r2SCANh gives AlInAuAgS₂Se₂ (C2, monoclinic) a cell volume per atom of 24.3 Å³/atom.
r2SCAN predicts that HfNiCuIn (F-43m) has a compression modulus of 151 GPa.
mTASK predicts that AlGa₂N₂P (P3m1, trigonal) (-1% (112̄0) biaxial strain) has an electronic density of states near the Fermi level (within about 0.2 eV) of 0.036 states/eV per atom.
PET-OMat-S (machine-learned potential) gives TaNi4Ga (F-43m) (remark: without LO-TO splitting) a top zone-centre optical mode of 418 cm-1.
HISS+SOC gives ordered In₀.₄Ga₀.₆As (I4̄m2, tetragonal) a calculated band gap Eg of 0.96 eV. Measurements on In0.4Ga0.6As (alloy, F-43m) find a band gap of 0.9 eV (polycrystal, direct, n-type, extrapolated to 0 K, optical absorption).
r2SCAN+D3(BJ)-ATM+SOC gives SnPtS2TeSe (C2/m) (+2.4% uniaxial strain along [010]) a calculated minimum direct energy gap of 0.664 eV.
WC gives TaHfSi₂C₄ (P3m1, trigonal) an electronic density of states near the Fermi level (within about 0.2 eV) of 0.262 states/eV per atom.
PBEsol predicts that Ni₄FeMn (Pmmm, orthorhombic) (remark: doubtful: it relaxed to a cell whose proportions differ from the given one's by over 8%) has a cell volume per atom of 10.6 Å³/atom.
PET-OMAD-S (machine-learned potential) gives SnGePb4 (P3m1) a compression modulus of 34 GPa.
r2SCAN gives ordered Mg₀.₅Zn₀.₅O (Cmmm, orthorhombic) (-0.75% (001) biaxial strain) a lattice thermal conductivity (κxx + κyy + κzz)/3 at room temperature of 26.85 W/mK and an isotropic average of the lattice thermal conductivity tensor at room temperature in the absence of isotopic disorder of 28.50 W/mK.
PBEsol gives FeNaCs₂Cl₆ double perovskite (+1.5% [001]/[110] shear strain) (remark: without LO-TO splitting) a top zone-centre optical mode of 285 cm-1. Measurements on unstrained FeNaCs2Cl6 (Fm-3m) find a highest zone-centre phonon of 299.7 cm⁻¹ (single crystal, 110 K, polarised Raman scattering).
LDA gives Cd2SnPbBi4 (I-4) a cell volume per atom of 36.5 Å³/atom.